compound & symmetry & system & theory & electron-phonon resistivity at 300 K [micro-ohm cm] & experimental value \\
\hline
rock salt LaSe & Fm$\bar{3}$m, cubic & - & r2SCAN & 23.6 & resistivity 54.1 μΩ cm \\
Ag & Fm$\bar{3}$m, cubic & - & PBEsol & 1.6 & resistivity 1.6 μΩ cm (300 K) \\
fluorite-type LaH$_{2}$ & - & (001)-plane biaxial strain: +3%, cell clamped out of plane & PBEsol & 18.6 & unstrained LaH2 (Fm-3m): resistivity 30 μΩ cm (295 K) \\
Ti$_{2}$CSn MAX phase & - & uniaxial strain ε = +1% along [0001] & PBEsol & 13.9 & - \\